Gd2CuO4 (I4/mmm): theory against experiment

### Volume
| source | value | notes |
|---|---|---|
| LDA | 12.09 Å³/atom | calculated |
| HSE | 12.8 Å³/atom | calculated |
| revPBE+D3 | 12.71 Å³/atom | calculated |
| GGA-PBE | 13.09 Å³/atom | calculated |
| r2SCAN+D4 | 12.65 Å³/atom | calculated |
| PET-OMat-S (machine-learned potential) | 13.03 Å³/atom | calculated |
| B3LYP | 13.21 Å³/atom | calculated |
| PBE0 | 12.8 Å³/atom | calculated |
| r2SCANh | 12.72 Å³/atom | calculated |
| r2SCAN0 | 12.66 Å³/atom | calculated |
| r2SCAN+rVV10 | 12.61 Å³/atom | calculated |
| GGA-PBEsol | 12.53 Å³/atom | calculated |
| HSE06+D3 | 12.39 Å³/atom | calculated |
| r²SCAN | 12.76 Å³/atom | calculated |
| expt. | 12.75 Å³/atom | diffraction |

### Lattice constant a
| source | value | notes |
|---|---|---|
| HSEsol | 3.851 Å | calculated |
| r2SCAN+U | 3.887 Å | calculated |
| r2SCAN+D3 | 3.868 Å | calculated |
| r²SCAN | 3.88 Å | calculated |
| HSE | 3.887 Å | calculated |
| RPBE | 3.947 Å | calculated |
| GGA-PBE | 3.912 Å | calculated |
| LDA | 3.811 Å | calculated |
| PBE0 | 3.887 Å | calculated |
| r2SCAN+D4 | 3.872 Å | calculated |
| GGA-PBEsol | 3.858 Å | calculated |
| B3LYP | 3.923 Å | calculated |
| PBE+D3 | 3.882 Å | calculated |
| r2SCAN+rVV10 | 3.869 Å | calculated |
| expt. | 3.89 Å | tetragonal |
| expt. | 3.892 Å | 295 K, X-ray diffraction |

### Electronic dielectric constant
| source | value | notes |
|---|---|---|
| r2SCAN+U with independent particles and r2SCAN+U's gap, on the r2SCAN+U structure | 5.73 | calculated |
| r2SCAN with independent particles and r2SCAN's gap, on the r2SCAN structure | 7.4 | calculated |
| HSE06, on the structure from r2SCAN+U | 4.69 | calculated |
| r2SCAN+U with independent particles and r2SCAN+U's gap | 5.72 | calculated |
| r2SCAN with independent particles and HSE06's gap, on the r2SCAN structure | 5.11 | calculated |
| r2SCAN+U with independent particles and HSE06's gap, on the r2SCAN+U structure | 4.71 | calculated |
| expt. | 5.9 | single crystal, in the basal plane, 300 K, infrared reflectance |